Calculated properties

DFT-r2SCAN gives the Zr-Co-Ni-Be compound ZrCoNi2Be2 [Cmmm] a calculated density of 6.96 g/cm3, a cohesive energy (E_coh) of 4.94 eV atom⁻¹ and a density of states at the Fermi level of 0.366 per eV per atom.
DFT-r2SCAN predicts that the magnesium ruthenium silicide Mg2Ru2Si [C2/c] has a relative mass increase Δm/m0 for the first Mg uptake step of 4.4 %.
r2SCAN with HSE06 band edges predicts that HfSi2/InAlP2(001) (remark: this method failed a lab check: a barrier's change between two contacts on one III–V crystal; this method failed a lab check: a barrier's change between two nitrides or other such compounds on Si or Ge) has an n-type barrier height of 1.15 eV and a p-type barrier height of 1.08 eV.
r2SCAN+rVV10 predicts that bilayer Nb2SiTe4 has a normal interface stiffness (Knn) of 50.1 GPa/nm, a tangential stiffness of 15.4 GPa/nm and an interlayer gap between outermost atomic planes of 3.43 Å.
In the lab, Pd on Al2O3 shows a work of adhesion of 0.735 J/m² (liquid metal, at metal's melting point). r2SCAN+rVV10 predicts that a Pd(111)/corundum-type Al2O3(01−12) stack (remark: this method failed a lab check: a work of adhesion's change between two substrates) has a reversible work per unit area to separate the interface into two free surfaces of 1.38 J m-2, a metal–substrate work of adhesion Wa (not exceeding 2σ_metal) of 1.38 J m-2 and a Young contact angle θY of 106 degrees.
In experiments on Y2O4 (P21/c), the volume is 17.16 Å³/atom (diffraction). DFT-r2SCAN predicts that Y2O4 [P-3m1] has an average volume per atom of 13.6 A^3/atom.
r2SCAN with HSE06 band edges gives Ni3Al on amorphous HfO2 (remark: a learned potential made the glass; doubtful) a p-type barrier height of 3.85 eV.
As measured, Ta on ZnS has a Schottky barrier for electrons of 1.1 eV (300 K, n-type, highest reported value). r2SCAN+rVV10 with HSE06 band edges gives Im-3m Ta(110) on top of F-43m ZnS(110) (remark: this method failed a lab check: a barrier's change between two metals on one substrate) an n-type barrier height of 0.700 eV and a p-type barrier height of 2.70 eV.
DFT-r2SCAN gives chalcopyrite BeGeN2 a formation energy from the elements of -0.74 eV atom⁻¹.
r2SCAN+rVV10 gives the P4/mmm NbRu(101)/Pm-3m SrTiO3(110) interface a shortest interfacial contact distance of 1.91 Å and a potential step due to the interface dipole of 0.393 eV.
r2SCAN+rVV10 with HSE06 band edges gives monolayer PtS2 on graphite (remark: this method failed a lab check: a barrier's change between two contacts, against spectra) an n-type barrier height of 0.456 eV and a p-type barrier height of 2.19 eV.
r2SCAN+rVV10 gives the Fm-3m SrO(100)/P43212 ZnP2(001) interface, coincidence cell 2 a work per unit area to separate the interface into two free surfaces of 0.567 J m-2, a shortest interfacial contact distance of 1.94 Å and a potential step due to the interface dipole of -1.76 eV.
r2SCAN+rVV10 predicts that bilayer CaPS3 (remark: this method failed a lab check: work of separation) has an energy per unit area required to separate the layers of 0.195 J m-2.
r2SCAN+rVV10 gives the Pm-3m NiAl(110)/Pnma SrHfO3(001) interface a shortest interfacial contact distance of 1.81 Å and a potential step due to the interface dipole of 1.71 eV.
DFT-r2SCAN gives Tl/SiGe(100) an areal energy density of the interface of 0.731 J m-2.
r2SCAN+rVV10 with HSE06 band edges gives P42/mnm ZnF2(110) on top of Fm-3m CaTe(100) a valence band offset of ZnF2 with respect to CaTe of -4.32 eV and a conduction band offset of ZnF2 with respect to CaTe of -0.190 eV.